bcc W; r2SCAN; V/N: 16.0 Å3/atom; vs experimental value: volume 15.85 Å³/atom (diffraction)